Simulation summary

With WC, we obtain for chalcopyrite silver aluminum selenide a volume per atom of 24.1 A^3/atom. As measured, AgAlSe2 (I-42d) has a volume of 23.83 Å³/atom (diffraction).
With PBEsol, we obtain for orthorhombic AlAgRu3W3 in Pmm2, orthorhombic a volume per atom of 14.8 A^3/atom.
With HSE06, we obtain for Ni2Ag2In5Bi in P3m1 (+1.5% biaxial strain in the (0001) plane) a volume per atom of 21.4 A^3/atom.
With rVV10, we obtain for monoclinic C4H6O2 in P21/c, monoclinic a volume per atom of 8.9 A^3/atom.
Calculations on rhombohedral Nb2W3Ta2 in R-3m, rhombohedral with r2SCAN yield a volume per atom of 16.9 A^3/atom.
Calculations on rhombohedral Pb5Au2 in R-3m, rhombohedral (external pressure of 0.5 GPa) with HSE06 yield a volume per atom of 28.9 A^3/atom.
With r2SCAN, we obtain for trigonal Ni2NdMgP2 in P-3m1, trigonal (remark: doubtful: it relaxed to a cell whose proportions differ from the given one's by over 8%) a volume per atom of 16.1 A^3/atom.
With SevenNet-l3i5 (machine-learned potential), we obtain for tetragonal Ni2SrP2 in I4/mmm, tetragonal ((110) biaxial strain, ε = +1.2%) a volume per atom of 17.1 A^3/atom.
Calculations on tetragonal Co5V4Sb5 in I-4, tetragonal with PBEsol yield a volume per atom of 16.5 A^3/atom.
Calculations on trigonal Ta2SrCa3O9 in P-3m1, trigonal with HSE06 yield a volume per atom of 15.0 A^3/atom.
With PET-OMat-S (machine-learned potential), we obtain for orthorhombic CoMoWTi in Imm2, orthorhombic a volume per atom of 14.8 A^3/atom.
Calculations on cubic Sn2Rh in Fm-3m, cubic with r2SCAN yield a volume per atom of 21.3 A^3/atom. In experiments on Sn2Rh (I4/mcm), the volume is 19.37 Å³/atom (diffraction).
With PET-OMAD-S (machine-learned potential), we obtain for hexagonal PbBa2Br3I3 in P-6, hexagonal a volume per atom of 34.1 A^3/atom.
Calculations on rhombohedral PbMo3Nb3Ge in R3, rhombohedral with optB86b-vdW yield a volume per atom of 17.1 A^3/atom.
With r2SCAN+rVV10, we obtain for orthorhombic C2H3P in Cmc21, orthorhombic a volume per atom of 12.9 A^3/atom.
With r2SCAN, we obtain for tetragonal SnGaRu4Sc2 in P4/mmm, tetragonal a volume per atom of 15.6 A^3/atom.